zinc-blende ZnSe (F-43m)
functional: PBEsol
bulk modulus K: 66 GPa
measured: bulk modulus 61.8 GPa

VLu2PO8 (I-4m2)
functional: PET-OMAD-S (machine-learned potential)
volume: 12.2 A^3/atom

BaSr3F8 (Pm-3m)
functional: PBEsol
birefringence Δn (ne − no): 0.000

MgZnO2 (P4/mmm), +2.4% biaxial strain in the (001) plane
functional: MS2
mh* (harmonic average over directions): 0.740 m₀
elastic strain energy: 8.727 meV per atom
average in-plane stress (tensile positive): 5.726 GPa

NbMo (Pm-3m), 1 + 1 superlattice
functional: MACE-MPA-0 (machine-learned potential)
E_form: -0.12 eV/atom

rock-salt MgSe (Fm-3m)
functional: HSE06
computed band gap: 2.67 eV
measured: MgSe (zincblende, F-43m): band gap 4.0 eV

Zr2TaC3 (I4/mmm)
functional: PBEsol
stiffness matrix element C33: 595.4 GPa
stiffness matrix element C44: 179.2 GPa
Poisson's ratio (Voigt–Reuss–Hill average): 0.202
speed of sound (longitudinal, polycrystalline): 7.648 km s⁻¹
transverse wave speed cT in a polycrystalline solid: 4.674 km s⁻¹
Debye temperature from elastic constants: 669.8 K

In3N2P (P3m1)
functional: PBE
volume: 19.1 A^3/atom

B2 CoAl (Pm-3m), -1% uniaxial strain along [001]
functional: SevenNet-l3i5 (machine-learned potential)
elastic strain energy: 0.565 meV per atom
σ (uniaxial, tension positive): -1.567 GPa

ordered CdSe0.25S0.75 (Cm)
functional: PBEsol
transverse wave speed cT in a polycrystalline solid: 1.802 km s⁻¹
Debye temperature from elastic constants: 205.2 K

TaMoCN (P3m1)
functional: WC
D(E) averaged from about 0.2 eV below to about 0.2 eV above EF: 0.401 states/eV per atom
Fermi velocity averaged over the Fermi surface: 3.313 10⁵ m/s

cubic indium phosphide (F-43m), at p = 4 GPa
functional: PBEsol
cell length a: 5.778 Å
calculated density: 5.020 g/cc
mean NN distance: 2.502 Å
min. P–1NN distance: 2.502 Å
maximum first-shell P–neighbour separation r_max: 2.502 Å
ΔV/V0: -5.173 %
measured: InP (F-43m) at ambient pressure: a = 5.86 Å (single crystal, 300 K); InP (cubic -43m, F-43m) at ambient pressure: density 4787 kg/m³

cubic cadmium sulfide (F-43m)
functional: PBEsol
mh* (harmonic average over directions): 0.272 m₀
modulus of rigidity (Hill average): 17.67 GPa
Hill-averaged Young's modulus: 48.28 GPa
stiffness matrix element C11: 73.12 GPa
stiffness matrix element C12: 53.56 GPa
measured: CdS (P63mc): hole mass 0.8 m_e (300 K); CdS (hexagonal, P63mc): shear modulus 15 GPa (293 K, polycrystal average from single-crystal data), Young's modulus 42 GPa (293 K, polycrystal average from single-crystal data)

PbSc3S4 (Pm-3m)
functional: PET-OMAD-S (machine-learned potential)
volume: 19.4 A^3/atom

AlB3N4 (P-43m), +1.12% shear strain between [110] and [001]
functional: PW91
computed direct band gap: 3.616 eV

KLiTe (P4/nmm)
functional: PBEsol
volume: 29.1 A^3/atom
measured: volume 30.12 Å³/atom (diffraction)

MgAgAs-type NiLuSb
functional: LDA
remark: without LO-TO splitting
highest phonon wavenumber at q = 0 (without LO–TO splitting): 203 cm-1

AuLuGe (P6_3mc), biaxially strained by +4.5% in the (0001) plane
functional: PBEsol
volume: 20.6 A^3/atom
measured: unstrained AuLuGe (P63mc): volume 19.68 Å³/atom (diffraction)

B2 GaCo (Pm-3m)
functional: LDA
E_form: -0.35 eV/atom
measured: formation enthalpy -71 kJ/mol, or -0.37 eV/atom (B2)

CsCl-type rhodium aluminide
functional: r2SCAN
E_form: -1.17 eV/atom
measured: formation enthalpy -212.7 kJ/mol (powder, direct synthesis calorimetry)

AlSc2N3 (I4/mmm), +4.5% [001] uniaxial strain
functional: PET-OMAD-S (machine-learned potential)
elastic strain energy: 18.00 meV per atom
σ (uniaxial, tension positive): 11.58 GPa

rocksalt lanthanum arsenide (Fm-3m)
functional: PBEsol
volume: 28.5 A^3/atom
measured: volume 28.72 Å³/atom (diffraction)

B2AsSb (R3m), +0.75% uniaxial strain along [0001]
functional: mBJ
mh* (harmonic average over directions): 0.246 m₀

tantalum nitride (P-62m)
functional: r2SCAN
volume: 11.4 A^3/atom
measured: volume 11.34 Å³/atom (diffraction)